## cotunnite-type lead bromide, structure from r2SCAN with the rVV10 vdW correction
HISS results
theoretical Eg: 4.41 eV
experiment: band gap = 4.1 eV (8 K, two-photon excitation spectroscopy)

## triclinic zinc molybdate
DFT (LDA) results
static relative permittivity: 9.1
experiment: static permittivity = 8.67 (ceramic, microwave frequency)

## potassium hydroxide (KOH) (P2_1/c)
PBE0 results
atomic volume: 14.1 A^3/atom
experiment: volume = 14.04 Å³/atom (diffraction)

## Li2SO4·H2O (P21)
PBE0 results
atomic volume: 10.5 A^3/atom
experiment: volume = 10.33 Å³/atom (diffraction)